| formula | space group | system | functional | remark | result | observed |
|---|---|---|---|---|---|---|
| tetragonal MgZn2O3 | #119 | - | vdW-DF-C09 | - | V/N 12.0 Å³ per atom | - |
| L12 Fe3Al | - | - | EAM (force field) | without LO-TO splitting | highest-frequency Γ mode without LO–TO splitting 281 cm-1 | - |
| tetragonal MnFePt2 | #123 | - | r2SCAN | - | total magnetic moment per atom 0.00 μB per atom | - |
| MoS2 | - | sheet, -2% uniaxial strain along a shortest lattice vector | PET-OMAD-S (machine-learned potential) | - | elastic strain energy 4.251 meV atom⁻¹; uniaxial stress (tension positive) -2.411 N/m | - |
| orthorhombic FeNiB2 | #26 | (001) biaxial strain, ε = +0.75% | revPBE | doubtful | electronic DOS in a window of about ±0.2 eV centered on the Fermi energy 0.192 states/eV per atom | - |
| hcp Ir | - | (0001) biaxial strain, ε = -2% | GFN1-xTB (tight binding) | - | V/N 15.2 Å³ per atom | unstrained Ir (Fm-3m): volume 14.15 Å³/atom (diffraction) |
| CdRh2O4 | Fd-3m | on the lattice of ZnRh2O4 | PBE | - | mean distance to the closest neighbouring atom 2.032 Å; average Cd-site bond length (4 nearest neighbors) 2.121 Å | - |
| Pb2CGe | Cm | -2% biaxial strain in the (100) plane | PBEsol | - | largest C–ligand distance in the first coordination shell 2.337 Å; lattice strain perpendicular to the (100) planes 1.694 % | - |
| Gd3MnB5Si2 | Cmcm | - | PBE+U | - | total magnetic moment per atom 1.90 μB per atom | - |
| tetragonal VNbCN | #123 | (001) biaxial strain, ε = +2.4% | PBEsol | - | a-axis length 3.079 Å; unit cell dimension c 4.279 Å; ρ 6.954 g/cc; mean distance to the closest neighbouring atom 2.140 Å; minimum first-shell coordination distance d_min of V 2.140 Å; largest V–ligand distance in the first coordination shell 2.177 Å | - |
| 2H-CuAlO2 | - | uniaxial [0001] strain of -1.5% | PBEsol | - | a-axis length 2.862 Å; unit cell dimension c 11.12 Å; ρ 5.161 g/cc; mean distance to the closest neighbouring atom 1.850 Å; minimum first-shell coordination distance d_min of Cu 1.832 Å; largest Cu–ligand distance in the first coordination shell 1.832 Å | unstrained CuAlO2 (P63/mmc): a = 2.858, c = 11.293 Å (diffraction); unstrained CuAlO2 (rhombohedral, R-3m): density 5.104 g/cm³ (X-ray) |
| cubic PtNiAuZn | #216 | - | r2SCAN | doubtful | electronic DOS in a window of about ±0.2 eV centered on the Fermi energy 0.566 states/eV per atom | - |
| HfSeTe | - | nanosheet, under an in-plane biaxial strain of +2.4% | HSE06 | - | valence band maximum below the vacuum level 5.33 eV | - |
| rhombohedral Ga2Al3N5 | #160 | +4.5% shear deformation between [11-20] and [1-100] | PBEsol | - | harmonic average of the effective mass of holes over crystal directions 0.564 m_0; elastic strain energy 9.131 meV atom⁻¹; shearing stress 5.997 GPa | - |
| monoclinic HfSnSi2O8 | #3 | - | r2SCAN | - | V/N 10.9 Å³ per atom | - |
| tetragonal BaPbTi2O6 | #99 | - | r2SCAN | doubtful | electron effective mass m* 0.73 m_0 | - |